First-principles data

Calculations on In3GaP3As [Cm] with r2SCAN meta-GGA (remark: without LO-TO splitting) yield a highest-frequency Γ mode without LO–TO splitting of 351 cm^-1.
Experimentally, SnO2 (P42/mnm) has a highest zone-centre phonon of 779.2 cm⁻¹ (rutile, powder, Raman). Calculations on cassiterite (stannic oxide) with DFT (PBEsol) (remark: without LO-TO splitting) yield a highest-frequency Γ mode without LO–TO splitting of 733 cm^-1.
Calculations on tetragonal TaLiNa2S4 [No. 111] (+1% uniaxial strain along [100]) with HSE06 hybrid DFT yield a volume per atom of 36.8 Å^3/atom.
Calculations on trigonal Sn2TiSSe5 [No. 156] with HSE06 hybrid DFT yield a calculated minimum vertical band gap of 0.930 eV.